Calculated properties

orthorhombic BaZrSe2S [Pnma, #62]
functional: DD-RSH-CAM with spin-orbit coupling
computed band gap: 1.18 eV

cubic TlInSiF6 [Fm-3m, #225]
functional: HSE06
computed band gap: 4.78 eV

CoSn2 [I4/mcm]
functional: r2SCAN
computed band gap: 0.00 eV

Os4Ir2B5 [P63/mmc]
functional: r2SCAN
computed band gap: 0.00 eV

monoclinic CrNiSi2 [P21/m, #11]
functional: r2SCAN
computed band gap: 0.00 eV

triclinic Au4PCl [P-1, #2]
functional: r2SCAN+rVV10
computed band gap: 0.00 eV

monoclinic SnNb2SbO7F [P21, #4]
functional: HSE06
computed band gap: 3.58 eV

Bi2FePdO6 [P-1]
functional: r2SCAN+U+rVV10
computed band gap: 1.02 eV

monoclinic NaLaTaMoO6 [P21, #4]
functional: r2SCAN
computed band gap: 1.38 eV

rhombohedral Ca2RuO3(OH)3 [R3, #146]
functional: HSE06
computed band gap: 3.02 eV

MoNi3As3 [Pbcm]
functional: r2SCAN+rVV10
computed band gap: 0.00 eV

rhombohedral Sb2TeS2 [R3m, #160]
functional: G0W0 with spin-orbit coupling
computed band gap: 0.52 eV

rhombohedral AcAgPo2 [R-3m, #166]
functional: r2SCAN+rVV10
computed band gap: 1.07 eV

monoclinic TiO2(CO2) [C2, #5]
functional: r2SCAN+rVV10
computed band gap: 2.24 eV

rhombohedral TlFeO2 [R-3c, #167]
functional: r2SCAN+U
computed band gap: 2.68 eV

monoclinic Sr2SiS4 [P21, #4]
functional: r2SCANh
computed band gap: 3.96 eV
lab value: Sr2SiS4 (P21/m): optical gap = 4.35 eV (roughly, the onset of absorption, at an unstated temperature, by diffuse reflectance, on a powder)